- PbTi2HfS6 (space group P4/mmm): LDA (remark: doubtful) electronic density of states near the Fermi level (within about 0.2 eV) 0.647 states/eV per atom
- MgZn2O3 (space group P3m1): SevenNet-l3i5 (machine-learned potential) V/N 12.4 A^3/atom
- zincblende BeSe (space group F-43m): LDA average high-frequency dielectric constant 6.134, direction-averaged n(0) 2.477, optical anisotropy Δn (n_e − n_o) 0.000 [experimental value: electronic permittivity = 6.1]
- InGaS3 (space group R3c), +3% biaxial strain in the (0001) plane: r2SCAN V/N 21.0 A^3/atom